Calculated properties

RPBE gives lead titanium oxide (I4/mcm, no. 140) a formation energy of -2.22 eV per atom. In experiments on PbTiO3 (tetragonal, P4mm), the formation enthalpy is -1145.2 kJ/mol (298 K).
GGA-PBEsol predicts that Al2GaIn2N8Y3 (Cm, no. 8) has a formation energy of -0.84 eV per atom.
MACE-MPA-0+D3(BJ) (machine-learned potential) predicts that the cadmium mercury zinc selenide CdHgZn2Se4 (Pm, no. 6) has a bulk modulus of 53 GPa.
PET-OMAD-S (machine-learned potential) gives a lead-for-germanium substitution (next to 6 Co and 3 Ti) in Co3Ge2SiTi3 (P3, no. 143) (1 out of 6) a substitution energy of 2.40 eV.
rev-vdW-DF2 gives a sheet of MoReSe4 (Cm) (1 layer) a density of states within about 0.2 eV of the Fermi level of 0.424 states/eV per atom.
DFT-LDA gives a sheet of CoCrS2Br2 (Pmm2) (1 layer) (remark: doubtful) a work function of 5.95 eV.
HSE predicts that lanthanum arsenate (I4_1/amd, no. 141) has a calculated band gap of 5.66 eV.
DFT-LDA gives a nitrogen-for-oxygen substitution (3-fold site) in Au2O4SiZn (P-3m1, no. 164) (with 6.25% nitrogen) (remark: doubtful) a density of states within about 0.4 eV of the Fermi level of 0.374 states/eV per atom.
r²SCAN gives the (110) facet of metacinnabar (mercuric sulfide) (16.7 Å thick film) a surface energy of 0.22 J/m².
PET-OMat-S (machine-learned potential) predicts that a neutral vacant platinum site in intermetallic PtCu2 (I4/mmm, no. 139) (27-atom cell, Pt-rich growth conditions) has a formation energy of 1.55 eV.
PBE0 predicts that silver chromium diselenide (R3m, no. 160) has a calculated widest gap near the Fermi level of 1.542 eV, a calculated gap between filled and empty levels of 1.542 eV and a largest spin moment on one atom of 3.234 μB. In the lab, it shows a band gap of 0.5 eV (ordered layered phase, single crystal, optical conductivity from reflectivity) and an ordered moment of 2.58 μB (layered R3m, ordered Ag, for Cr, 1.5 K, neutron powder diffraction).
HSE06@PBE predicts that the PbFCl-type BaFI(100) surface (9.2 Å thick film) has a calculated band gap of 4.58 eV.
GGA-PBEsol predicts that the cerium gold antimonide CeAuSb2 (P4/nmm, no. 129) (remark: doubtful) has a density of states within about 0.2 eV of the Fermi level of 1.163 states/eV per atom and a spin polarisation near the Fermi level of 63.48 %.
DFT-LDA predicts that the (110) surface of SnSiO4 (I41/amd) (9.3 Å film) has an ionization energy of 8.27 eV.
GGA-PBEsol predicts that B2MoP2Ta2W3 (Pm, no. 6) has a mean distance from Mo to its 4 nearest neighbours of 2.322 Å and a mean distance from Ta to its 4 nearest neighbours of 2.413 Å.
MACE-MPA-0 (machine-learned potential) gives the hafnium titanate(100) surface (C2/m, no. 12) (15.4 Å thick film) a surface energy of 0.88 J/m².